DFT results

- CuGePSe in R3m: r2SCAN+rVV10 net magnetic moment 0.00 μB per atom
- CeHf2N4 in Pnma: r2SCAN+rVV10 net magnetic moment 0.00 μB per atom
- In2V2O7 in Fd-3m: r2SCAN+U+rVV10 net magnetic moment 0.18 μB per atom
- PrPt2Zn4 in P42/mnm: r²SCAN (remark: 4f moments left out) net magnetic moment 0.00 μB per atom
- NaSb(PO4)2 in C2/m: r2SCAN+rVV10 net magnetic moment 0.00 μB per atom
- ZrNi2Si2 in I4/mmm: r²SCAN net magnetic moment 0.00 μB per atom
- BaAg5In in I-4m2: r²SCAN net magnetic moment 0.00 μB per atom
- Y2CrSbO7 in Imma: r2SCAN+U (remark: the magnetic order is undecided) net magnetic moment 0.27 μB per atom [experiment: Y2CrSbO7 (pyrochlore, Cr/Sb disordered, Fd-3m): saturation moment per atom 0.2355 μB (powder, in a saturating field, SQUID magnetometry)]